Calculated properties

PET-OMAD-S (machine-learned potential) gives monoclinic Cs₆RbKCu₄P₄ in Cm a formation enthalpy of -0.29 eV atom⁻¹.

rVV10 predicts that CO₂-III in Cmce (+0.75% (010) biaxial strain) has a lowest zone-centre optic mode frequency (negative when imaginary) of 52.89 1/cm.

HSE06 gives defect chalcopyrite MnGa₂Se₄ (uniaxial [001] strain of -0.5%) a mean atomic volume of 25.6 Å3/atom. When unstrained MnGa2Se4 (I-4) is measured, the volume is 24.76 Å³/atom (diffraction).

PBEsol gives Fe3Co4Pd in Pm a d_min(Pd–first shell) of 2.536 angstrom and a maximum first-shell Pd–neighbour separation r_max of 3.023 angstrom.

BEEF-vdW gives tetragonal LiO₂I in P4₂/ncm a hole conductivity effective mass (directional harmonic mean) of 0.898 m_0.

SevenNet-l3i5 (machine-learned potential) gives monoclinic CoNi₅ in P2/m (+1% (100) biaxial strain) an E_strained − E_unstrained of 2.572 meV per atom and a ⟨σ_∥⟩ (tension positive) of 3.780 GPa.

SevenNet-l3i5 (machine-learned potential) gives rhombohedral HfCoSi in R3̄m (in the VCoSi lattice) a bulk modulus of 262 GPa.

PET-OMat-S (machine-learned potential) predicts that SrBiFeSnO6 in R3 (remark: not the ground state; without LO-TO splitting) has an ω_max(Γ) of 661 1/cm.